Calculations on VInF3 [Pm-3m] (-2% (111) biaxial strain) with PET-OMat-S (machine-learned potential) yield a mean atomic volume of 15.3 Å³/atom.
When unstrained GdVO4 (I41/amd) is measured, the volume is 13.63 Å³/atom (diffraction). With HISS, we obtain for gadolinium orthovanadate [P4/nbm] (-1% [110] uniaxial strain) a mean atomic volume of 11.9 Å³/atom.
With PBEsol, we obtain for Cu3AgIn [Cm] a mean atomic volume of 14.3 Å³/atom.
Calculations on CdZn2In2O6 [R3m] (under 10 GPa pressure) with Hartree-Fock yield a mean atomic volume of 12.8 Å³/atom.